Simulation summary

GaV5 (Cmmm, No. 65), fixed V5Si cell / r²SCAN / frequency of the lowest Γ-point optical mode (negative values denote imaginary frequencies): 148.8 cm^-1
GaN (R3m, No. 160) / GGA-PBEsol / formation enthalpy: -0.6 eV/atom [observed: GaN (P63mc): formation enthalpy -0.81 eV/atom (298 K, thermochemical tables)]
BiO2Y2 (I4/mmm, No. 139) / rMS-RPBEl / density of states within about 0.2 eV of the Fermi energy: 0.116 states/eV per atom
Cu2SrTe2 (I4/mmm, No. 139) / GGA-PBEsol / computed band gap E_g: 0.3 eV
PdTaZn2 (P4/mmm, No. 123) / HSE06 / frequency of the lowest Γ-point optical mode (negative values denote imaginary frequencies): 105.1 cm^-1
CsAgPo (P4/nmm) / r²SCAN / volume: 39 Å³ per atom
GaPSc2 (R-3m, No. 166) / GGA-PBEsol / density of states within about 0.2 eV of the Fermi energy: 0.445 states/eV per atom / mean Fermi velocity ⟨v_F⟩: 5.096 10⁵ m/s / shear modulus (VRH average): 35.51 GPa / Young's modulus (Voigt–Reuss–Hill average): 92.61 GPa / elastic constant C11: 139.4 GPa / elastic constant C12: 42.35 GPa
MgSbO2F (P21/m) / r2SCAN+rVV10 / minimum first-shell distance around Mg: 1.882 Å / distance from magnesium to the furthest atom in its first coordination sphere: 2.154 Å
BeGe2PSb3Zn (P1, No. 1), fixed BeZnSi2Sb3P cell / HISS / computed minimum direct band gap: 1.199 eV
Ca3Ge2O8Sr (Pm, No. 6) / r²SCAN (remark: without LO-TO splitting) / highest-frequency Γ mode without LO–TO splitting: 684 cm^-1
NbSSe3Sn (P3m1, No. 156) / rVV10 (remark: doubtful: it relaxed to a cell whose proportions differ from the given one's by over 8%) / formation enthalpy: -0.6 eV/atom
HfSe10Ti4 (P-3m1, No. 164), fixed HfZr4Se10 cell / GGA-PBEsol / density of states within about 0.4 eV of the Fermi energy: 0.524 states/eV per atom
F2O2W (Cmcm, No. 63) / rVV10 (remark: without LO-TO splitting) / highest-frequency Γ mode without LO–TO splitting: 792 cm^-1
CuGe2La2Pd (P-6m2, No. 187), fixed La2NiCuGe2 cell / r²SCAN / out-of-plane (c-axis) ρλ product: 461.1 10⁻¹⁶ Ω m²
GeN4SiZn2 (Pm, No. 6) / GGA-PBEsol / electron effective mass m*: 0.20 m0
AlGaY (P-6m2, No. 187), fixed YAlSi cell / r²SCAN / intrinsic resistivity at 300 K: 18 micro-ohm cm
wurtzite SeZn (P6_3mc, No. 186), uniaxial strain ε = +0.5% along [11-20] / r²SCAN / a: 3.998 Å / unit-cell edge length c: 6.566 Å / calculated density: 5.256 g cm⁻³ / average distance from each atom to its closest neighbor: 2.453 Å / minimum first-shell distance around Zn: 2.453 Å / distance from zinc to the furthest atom in its first coordination sphere: 2.458 Å [observed: unstrained SeZn (wurtzite, P63mc): a = 4 Å (metastable phase), density 5.26 g/cm³ (300 K)]
HLuS (P-6m2, No. 187) / r²SCAN / computed band gap E_g: 1.9 eV
CaGa6 (P4/mmm) / LDA / computed band gap E_g: 0.0 eV
Be2Hg4Se5Te (P3m1, No. 156) / PET-OMAD-S (machine-learned potential) / shear modulus (VRH average): 15.34 GPa / Young's modulus (Voigt–Reuss–Hill average): 41.85 GPa / elastic constant C11: 59.84 GPa / elastic constant C12: 39.77 GPa / elastic constant C13: 41.28 GPa / elastic constant C33: 117.1 GPa
K2ThAu2Te4 (C2/m) / r²SCAN (remark: doubtful: the cell is unstable against strain in DFT) / shear modulus (VRH average): 7.63 GPa / Young's modulus (Voigt–Reuss–Hill average): 19.74 GPa / ν_VRH: 0.294 / longitudinal wave speed c_L in a polycrystal: 2.006 km/s / isotropic aggregate V_S: 1.084 km/s / θ_D from elastic constants: 110.6 K
Ba2CaS4Sr (P2/m, No. 10), uniaxial strain ε = +1.5% along [100] / HSE06 / frequency of the lowest Γ-point optical mode (negative values denote imaginary frequencies): 68.60 cm^-1
GeSi9Sn2 (P3m1, No. 156), uniaxial strain ε = -1.2% along [0001] / GGA-PBEsol / volume: 22 Å³ per atom
Cu3Pd (P6_3/mmc, No. 194) / HSEsol / computed band gap E_g: 0.0 eV [observed: Cu3Pd (Fm-3m): band gap 0 eV (a metal, no gap)]